stibioclaudetite (SbAsO3)
functional: r2SCAN+rVV10
volume: 15.9 Å³ per atom
observed: volume 16.33 Å³/atom (diffraction)

CaMg2Sb2 (space group Fdd2)
functional: r2SCAN+rVV10
volume: 30.1 Å³ per atom
observed: CaMg2Sb2 (P-3m1): volume 28.51 Å³/atom (diffraction)

ScZr4C4O (space group I4/m)
functional: DFT-r2SCAN
volume: 12.8 Å³ per atom

GeSbTe3 (space group R-3)
functional: DFT-HSE06
volume: 35.0 Å³ per atom